Simulation summary

* monoclinic ordered Si1.5Ge0.5C [Cm, no. 8], -0.75% (001) biaxial strain: DFT (r2SCAN) density of states within about 0.4 eV of the Fermi level 0.127 states/eV per atom, energy relative to the unstrained cell 1.089 meV/atom, mean in-plane stress, positive in tension -1.705 GPa
* SiGe7 [P3m1]: LAK calculated band gap 0.5 eV
* rhombohedral ordered CdSn0.5Si0.5O3 [R3, no. 146], -2.4% (10-10) biaxial strain: DFT-PBEsol lattice constant c 14.45 Å, density 6.836 g/cm³, mean distance to the nearest neighbour 1.904 Å, shortest distance from O to its first shell of neighbours 1.776 Å, longest distance from O to its first shell of neighbours 2.184 Å, strain normal to the (10-10) plane 2.094 %
* InVO4 [Cmmm]: DFT-PBE volume 12 Å³/atom; vs experiment: InVO4 (Cmcm): volume = 13.53 Å³/atom (diffraction)
* cubic MnCoAlSi [F-43m, no. 216], [111] axis strained uniaxially by -0.75%: PET-OMat-S (machine-learned potential) lowest optical phonon at the zone centre (negative if imaginary) 240.8 cm⁻¹
* tetragonal ordered Mg0.5Zn0.5O [I-42d, no. 122], +0.5% (100) biaxial strain: DFT-PBEsol volume 12 Å³/atom
* hexagonal indium [P6_3/mmc, no. 194]: DFT-PBEsol volume 26 Å³/atom; vs experiment: In (I4/mmm): volume = 26.02 Å³/atom (diffraction)
* monoclinic InTaAs2O [C2/m, no. 12], under an applied pressure of 12 GPa: DFT-PBEsol (remark: doubtful) density of states within about 0.2 eV of the Fermi level 0.075 states/eV per atom
* zinc-blende cadmium telluride [F-43m, no. 216], -3% biaxial (001) strain at constant perpendicular cell length: DFT (r2SCAN) energy relative to the unstrained cell 19.60 meV/atom, mean in-plane stress, positive in tension -3.022 GPa
* LiScNb2O6 [P4/mmm]: MS2 density of states within about 0.2 eV of the Fermi level 0.511 states/eV per atom
* orthorhombic Cr4OS3Cl4 [Pmm2, no. 25]: HSEsol calculated band gap 1.4 eV
* rhombohedral La2ScAlO6 [R-3, no. 148]: SevenNet-l3i5+D3(BJ) (machine-learned potential) lowest optical phonon at the zone centre (negative if imaginary) 46.32 cm⁻¹
* tetragonal CoGa3 [P4_2/mnm, no. 136]: DFT-PBEsol volume 15 Å³/atom; vs experiment: volume = 15.64 Å³/atom (diffraction)
* tetragonal FePtCo6 [P4/mmm, no. 123]: EAM (force field) (remark: without LO-TO splitting) top optical phonon 303 cm-1
* monoclinic HfSn3S8 [C2/m, no. 12]: MACE-MPA-0+D3(BJ) (machine-learned potential) (remark: without LO-TO splitting) top optical phonon 333 cm-1
* Ti2CGe MAX phase [P6_3/mmc, no. 194], [0001] axis strained uniaxially by -0.75%: DFT-PBEsol energy relative to the unstrained cell 0.776 meV/atom, uniaxial stress, positive in tension -1.953 GPa
* monoclinic Pb3Ti2SnO9 [Pm, no. 6], [010] axis strained uniaxially by +1.6%: MACE-MPA-0 (machine-learned potential) energy relative to the unstrained cell 1.309 meV/atom, uniaxial stress, positive in tension 1.790 GPa
* orthorhombic Lu4PdGe8 [Pmm2, no. 25], under an applied pressure of 10 GPa: DFT (LDA) density of states within about 0.4 eV of the Fermi level 0.320 states/eV per atom
* monoclinic GeBiSbTe4 [P2, no. 3], -2.4% (001) biaxial strain: SevenNet-l3i5 (machine-learned potential) volume 33 Å³/atom
* hexagonal CaCuSi [P-62m, no. 189]: DFT-PBEsol bulk modulus 78 GPa
* monoclinic ordered K0.5Li0.5HTe [Pm, no. 6]: MS2 (remark: doubtful) hole mass (harmonic mean over directions) 0.896 m_e
* tetragonal GaH2F [P4/mmm, no. 123]: DFT-PBE elastic constant C33 268.8 GPa, elastic constant C44 22.74 GPa, Poisson's ratio (Hill average) 0.241, longitudinal speed of sound in a polycrystal 6.140 km/s, transverse speed of sound in a polycrystal 3.585 km/s, elastic Debye temperature 520.5 K
* B13C2 [R-3m], -1.5% biaxial strain in the (10-10) plane: DFT-PBE density of states within about 0.4 eV of the Fermi level 0.201 states/eV per atom, energy relative to the unstrained cell 5.995 meV/atom, mean in-plane stress, positive in tension -8.090 GPa
* rhombohedral ordered In0.2Ga0.8As [R3m, no. 160], [1-100] axis strained uniaxially by -1.6%: DFT-PBE volume 25 Å³/atom
* monoclinic ordered SnS0.5Se1.5 [C2/m, no. 12]: HSE06@PBE calculated smallest direct gap 1.227 eV
* orthorhombic ordered Ta0.5Nb0.5N [Imm2, no. 44], +3% biaxial (001) strain at constant perpendicular cell length: PET-MAD-S 1.6 (machine-learned potential) energy relative to the unstrained cell 44.33 meV/atom, mean in-plane stress, positive in tension 20.89 GPa
* trigonal PbSi5C6 [P3m1, no. 156]: GFN1-xTB (tight binding) hole mass (harmonic mean over directions) 1.513 m_e, shear modulus (Hill average) 117.2 GPa, Young's modulus (Hill average) 289.9 GPa, elastic constant C11 357.4 GPa, elastic constant C12 113.9 GPa
* orthorhombic ordered Hf0.25Ti0.75O2 [C222, no. 21], under an applied pressure of 16 GPa: DFT-PBEsol volume 11 Å³/atom
* beta-tin monosulfide [Cmcm, no. 63]: DFT (LDA) (remark: doubtful: the gap is so narrow that the bands may be crossed or inverted) calculated smallest direct gap 0.849 eV; vs experiment: SnS (orthorhombic, Pnma): smallest direct gap = 1.3 eV (bulk)
* Ca2AsCl [P3m1], +1.5% biaxial strain in the (0001) plane: DFT-PBEsol static permittivity 10
* monoclinic Cr2VTe4 [C2/m, no. 12], -3% (001) biaxial strain: DFT-PBEsol volume 21 Å³/atom
* rhombohedral B7P3Sb4 [R3m, no. 160]: PET-MAD-S 1.6+D3(BJ) (machine-learned potential) lowest optical phonon at the zone centre (negative if imaginary) 60.23 cm⁻¹